## Cd2SSe (P3m1), +0.5% biaxial strain in the (0001) plane
optB88-vdW results
remark: doubtful: the differences between the cells may be largely numerical noise or rounding
directional harmonic mean hole mass ⟨1/m$_{h}$*⟩⁻¹: 0.227 mₑ

## ordered Zr$_{0.5}$Ti$_{0.5}$O$_{2}$ (#119), +2% biaxial strain parallel to (001), zero out-of-plane strain
WC results
calculated minimum direct energy gap: 2.323 eV
measured: unstrained Zr0.5Ti0.5O2 (alloy, Pbcn): band gap 3.65 eV (diffuse reflectance at room temperature)

## Mo$_{3}$W$_{4}$N$_{7}$ (#156)
PET-OMat-S (machine-learned potential) results
minimum optical phonon frequency ω$_{min}$ at the Γ point (imaginary modes negative): 38.04 cm-1

## AuK$_{5}$As$_{2}$ (#194), +0.8% (10$\bar{1}$0) biaxial strain
PBEsol results
V/N: 34.0 Å3/atom
measured: unstrained AuK5As2 (P63/mmc): volume 34.15 Å³/atom (diffraction)

## CrBa$_{4}$NaO$_{6}$ (#63)
PBE+U results
V/N: 18.9 Å3/atom

## wurtzite cadmium sulphide, under uniaxial strain of +1% in the [11$\bar{2}$0] direction
PBEsol results
calculated minimum direct energy gap: 1.065 eV
measured: unstrained CdS (wurtzite, P63mc): band gap 2.5 eV

## HfSi$_{2}$O$_{6}$ (#21), pressurized to 12 GPa
HSE06@PBE results
calculated E$_{gap}$: 6.41 eV

## Mo$_{5}$CrN$_{6}$ (#164)
PBE results
density of electronic states g(E) within roughly 0.4 eV on either side of the Fermi level: 0.564 states/eV per atom

## Nb2O5 (Pmm2)
PET-OMat-S (machine-learned potential) results
V/N: 13.0 Å3/atom
measured: Nb2O5 (C2/c): volume 11.91 Å³/atom (diffraction)

## SnZnO2 (P4mm), at 0.5 GPa
r2SCAN+rVV10 results
density of electronic states g(E) within roughly 0.4 eV on either side of the Fermi level: 0.139 states/eV per atom

## cupric oxide, freestanding sheet
LDA results
E$_{vac}$ − E$_{F}$: 5.31 eV

## platinum diantimonide (#205), lattice parameters set to AuSb$_{2}$ values
LDA results
calculated E$_{gap}$: 0.00 eV
measured: unstrained PtSb2 (Pa-3): band gap 0.11 eV (single crystal, thermal gap, resistivity)

## ordered Hf$_{0.125}$Ti$_{0.875}$Si (#47), under uniaxial strain of -1.6% in the [010] direction
PET-MAD-S 1.6 (machine-learned potential) results
V/N: 14.8 Å3/atom

## willemite-II silicon nitride (#220)
SevenNet-l3i5 (machine-learned potential) results
bulk elastic modulus: 251 GPa
measured: Si3N4 (P63/m): bulk modulus 270 GPa (equation of state)

## ordered Ge$_{0.875}$Si$_{0.125}$ (#25)
GFN1-xTB (tight binding) results
remark: without LO-TO splitting
highest phonon wavenumber at q = 0 (without LO–TO splitting): 310 cm-1

## Cd2ZnS3 (Imm2), at 3 GPa
PBE results
longest Zn–neighbour distance in the first coordination sphere: 2.357 angstrom
relative volume change: -4.531 %

## cubic STO (#221), -4.5% (111) biaxial strain
r2SCAN results
V/N: 11.2 Å3/atom
measured: unstrained SrTiO3 (Pm-3m): volume 11.91 Å³/atom (diffraction)

## TiZrHfSe$_{6}$, freestanding sheet, +2.4% in-plane biaxial strain
PBE results
VBM depth below vacuum: 5.61 eV

## rock salt yttrium antimonide, pressurized to 3 GPa
PW91 results
density of electronic states g(E) within roughly 0.2 eV on either side of the Fermi level: 0.143 states/eV per atom

## Pb2CrWTe6, sheet
PBEsol results
remark: doubtful
density of electronic states g(E) within roughly 0.2 eV on either side of the Fermi level: 0.458 states/eV per atom
spin polarization P close to the Fermi level: 25.72 %

## ordered BaS$_{0.5}$Te$_{0.5}$ (#166), +0.75% (0001) biaxial strain
PBEsol results
calculated minimum direct energy gap: 1.787 eV

## AuCuMn2As2 (P-4m2)
PBE results
V/N: 16.3 Å3/atom

## cubic sodium tantalate
PBEsol results
V/N: 12.3 Å3/atom
measured: volume 12.15 Å³/atom (diffraction)

## NiCu4 (R-3m), +1.2% uniaxial strain along [0001]
PBEsol results
remark: doubtful
mean transverse strain ε$_{trans}$: -0.345 %